Simulation summary

Task: estimate the r²SCAN result for Al-site Si in ordered Sc0.5Al0.5N [R-3m] (site fraction 1/8).
Answer: a 3.013 Å, lattice constant c 29.77 Å, mean distance between the dopant and its 6 nearest neighbours 2.002 Å and relative change in mean atomic volume -0.953 %

Q: What does GGA-PBE give for C-site N (site 1 of 6) in SnSi5C6 [P3m1] (5.56% N substitution)?
A: The a is 3.170 Å, the lattice constant c is 15.66 Å, the mean distance between the dopant and its 4 nearest neighbours is 1.951 Å and the relative change in mean atomic volume is -0.570 %.

Task: estimate the GGA-PBEsol result for Pb-site Ga (next to 2 Se and 4 Te) in Pb2Sn4Se3Te3 [P2/m] (site fraction 1/4).
Answer: a 7.436 Å, length of lattice vector b 4.292 Å, lattice constant c 10.70 Å, mean distance between the dopant and its 6 nearest neighbours 3.019 Å and relative change in mean atomic volume -2.212 %

Task: estimate the GGA-PBEsol result for Sr2PdO3 [Immm].
Answer: a 3.507 Å, length of lattice vector b 3.983 Å and lattice constant c 12.70 Å
As measured, it has a = 3.539, b = 3.985, c = 12.847 Å (diffraction, on the paper's own axes).

Q: What does r²SCAN give for As substituting for Te in AgTlTe [Pnma] (1 in 8)?
A: The a is 8.944 Å, the length of lattice vector b is 4.823 Å, the lattice constant c is 7.780 Å, the mean distance between the dopant and its 4 nearest neighbours is 2.625 Å and the relative change in mean atomic volume is -1.886 %.

Q: What does PBE+D3(BJ) give for Bi-site Pb (site 2 of 3) in nevskite (BiSe) (site fraction 1/18)?
A: The a is 4.187 Å, the lattice constant c is 22.87 Å, the mean distance between the dopant and its 6 nearest neighbours is 3.041 Å and the relative change in mean atomic volume is -0.266 %.

Q: What does GGA-PBE give for Si-site Bi (site 3 of 3) in 6H-SiC [P63mc] (site fraction 1/24)?
A: The a is 3.130 Å, the lattice constant c is 15.34 Å, the mean distance between the dopant and its 4 nearest neighbours is 2.157 Å and the relative change in mean atomic volume is 2.664 %.

Q: What does GGA-PBEsol give for a (010) film of Ba2GeSi (about 8 Å thick (on the ordered crystal's own axes))?
A: The a is 4.169 Å, the length of lattice vector b is 11.98 Å, the mean NN distance is 2.928 Å and the distance between the outermost atomic planes is 4.852 Å.

Task: estimate the GGA-PBEsol result for SnGe3Si2N8 [Imm2].
Answer: a 5.789 Å, length of lattice vector b 5.834 Å and lattice constant c 8.226 Å

Task: estimate the GGA-PBEsol result for Ge-site As (next to 2 Ge and 2 Sn) in SnGe5 [Imm2] (4% arsenic-substituted, +1.6% equibiaxial strain in (100) ∥ cubic {110}).
Answer: a 4.098 Å, length of lattice vector b 12.55 Å, lattice constant c 5.927 Å, mean distance between the dopant and its 4 nearest neighbours 2.603 Å and relative change in mean atomic volume 0.383 %

Q: What does PBE+D3(BJ) give for Br-site Se in VBrCl [Cm] (site fraction 1/12)?
A: The a is 6.036 Å, the length of lattice vector b is 3.665 Å, the lattice constant c is 5.999 Å, the mean distance between the dopant and its 3 nearest neighbours is 2.467 Å and the relative change in mean atomic volume is -0.618 %.

Q: What does GGA-PBEsol give for Ti6IrAu [Pm-3]?
A: The a is 4.994 Å.

Q: What does GGA-PBEsol give for TaAs2 [C2/m]?
A: The a is 9.345 Å, the length of lattice vector b is 3.373 Å, the lattice constant c is 7.755 Å, the D_calc is 10.35 g/cm^3, the mean NN distance is 2.595 Å and the β angle of the conventional unit cell is 119.7 °.
When it is measured, a = 9.343, b = 3.386, c = 7.762 Å (monoclinic C2/m, X-ray powder diffraction, on the paper's own axes) and the density is 10.34 g/cm³ (NbAs2 type, X-ray density, X-ray diffraction).

Task: estimate the GGA-PBE result for Li4PbSe2I2 [P4/mmm].
Answer: a 4.720 Å and lattice constant c 11.49 Å

Task: estimate the GGA-PBE result for IrRhAl4 [I4/mmm].
Answer: a 6.053 Å and lattice constant c 5.630 Å

Task: estimate the GGA-PBE result for I-site Ti in α-LiIO3 (site fraction 1/6).
Answer: a 5.422 Å, lattice constant c 5.127 Å, mean distance between the dopant and its 3 nearest neighbours 1.799 Å and relative change in mean atomic volume -6.343 %

Task: estimate the GGA-PBE result for simple cubic Ge.
Answer: a 2.710 Å, D_calc 6.062 g/cm^3, mean NN distance 2.710 Å and shortest interatomic distance 2.710 Å
Experiment gives Ge (diamond, Fd-3m) a density of 5.35 g/cm³ (293 K).

Task: estimate the GGA-PBE result for Sb-site Te in InGaPSb [Pmm2] (25% Te substitution).
Answer: a 4.303 Å, length of lattice vector b 4.326 Å, lattice constant c 6.152 Å, mean distance between the dopant and its 4 nearest neighbours 2.848 Å and relative change in mean atomic volume 1.876 %

Task: estimate the GGA-PBEsol result for AuPt [P4/mmm].
Answer: a 2.808 Å, lattice constant c 4.091 Å, D_calc 20.19 g/cm^3, mean NN distance 2.808 Å and shortest interatomic distance 2.808 Å

Task: estimate the GGA-PBEsol result for CoPtAl2 [Pmc21].
Answer: a 4.044 Å, length of lattice vector b 5.165 Å, lattice constant c 5.185 Å, D_calc 9.444 g/cm^3, mean NN distance 2.442 Å and shortest interatomic distance 2.364 Å

Task: estimate the GGA-PBEsol result for LiCuO [I4/mmm].
Answer: a 8.353 Å, lattice constant c 3.836 Å, D_calc 4.293 g/cm^3, mean NN distance 1.869 Å and mean interatomic distance between lithium and its 4 nearest neighbouring atoms 1.986 Å
Experiment gives it a = 8.514, c = 3.809 Å (diffraction).

Q: What does PBE+D3(BJ) give for Br substituting for S (next to 2 Pt and 1 Sn) in Sn2PtS2Se4 [Cm] (1 in 6)?
A: The a is 13.07 Å, the length of lattice vector b is 3.786 Å, the lattice constant c is 8.519 Å, the mean distance between the dopant and its 3 nearest neighbours is 2.760 Å and the relative change in mean atomic volume is 0.688 %.

Task: estimate the GGA-PBE result for ilmenite-type CaSnO3.
Answer: a 5.570 Å, lattice constant c 15.48 Å, D_calc 4.951 g/cm^3, mean NN distance 2.130 Å and mean interatomic distance between calcium and its 6 nearest neighbouring atoms 2.398 Å
As measured, it has a = 5.487, c = 15.287 Å (diffraction). As measured, CaSnO3 (perovskite type, Pnma) has a density of 5.572 g/cm³ (X-ray cell volume).

Task: estimate the r2SCAN+D3(BJ) result for Zn2PBr [P3m1].
Answer: a 3.964 Å, lattice constant c 6.844 Å, D_calc 4.309 g/cm^3, mean NN distance 2.350 Å and mean layer spacing 6.844 Å